DFT results

Crystal	Space group	Case	Functional	Remark	Calculated band gap [eV]	measured
ZrGeO4	Cmmm	+1.6% biaxial strain in the (010) plane, other dimensions held	DD-r2SCANH	-	3.56	-
cubic lutetium dihydride	-	-	HISS	-	0.00	band gap 0 eV (a metal, no gap)
silver(III) oxide	Fdd2, #43	(100) plane strained biaxially by -3%, remaining dimensions unchanged	hybrid DFT (HSE06)	-	1.99	-
Au3Sn4 intermetallic	C2/m, #12	-	DFT (LDA)	-	0.00	-
AuInTe2	P1	-	DD-r2SCANH	-	1.64	-
potassium gold arsenide (K2AuAs)	Cmcm, #63	-	evGW0@r2SCAN	-	1.78	-
TiPt2O6	P-31m	on the lattice of HfPt2O6	B3LYP	-	2.40	-
beryllium silver titanium selenide (BeAg2TiSe4)	I-42m, #121	-	DD-RSH-CAM	-	1.96	-
HfZrCo2Zn intermetallic	Imm2, #44	-	hybrid DFT (HSE06)	-	0.00	-
C6H4ClNO2	P1, #1	at p = 3 GPa	rVV10	-	2.82	-
HfZr2Ru3 intermetallic	P4/mmm, #123	uniaxial strain ε = -1.5% along [001]	r2SCAN+rVV10	-	0.00	-
calcium diantimonide	P21/m, #11	-	HISS	doubtful: it relaxed to a cell whose proportions differ from the given one's by over 8%	0.00	band gap 0 eV (a metal, no gap)
Al2NP	P-4m2, #115	uniaxial strain ε = -2.4% along [100]	DFT (LDA)	-	0.00	-
Pd2Ni	I4/mmm	+3% uniaxial strain along [001]	hybrid DFT (HSE06)	-	0.00	-
Y3Ru2Ni intermetallic	P4/mmm, #123	(110) plane strained biaxially by +2%, remaining dimensions unchanged	hybrid DFT (HSE06)	-	0.00	-
lithium magnesium tin sulfide (Li2MgSnS4)	P2/m, #10	-	hybrid DFT (HSE06)	-	1.51	-
S2TeZn3	I212121, #24	(001) plane strained biaxially by +1%	DFT (r2SCAN)	-	1.48	-
sodium bismuth selenide (Na3BiSe4)	I-42m, #121	-	DSH	-	2.53	-
Ga4Sb3P	P-43m	-3% uniaxial strain along [111]	HISS	-	0.58	-
SrAgNiZn	R3m	on the lattice of SrIrNiZn	hybrid DFT (HSE06)	-	0.00	-
silver zinc tin sulfide	I-4, #82	-	LC-ωPBE	-	6.76	-
cesium sodium osmium oxide (CsNaOsO4)	I-4, #82	-	DFT (r2SCAN)	-	1.43	-
MoCo2Al3	P4/mmm	-	MS-PBEl	-	0.00	-
VAu4 intermetallic	I4/mmm, #139	(001) plane strained biaxially by +1.5%	hybrid DFT (HSE06)	-	0.00	-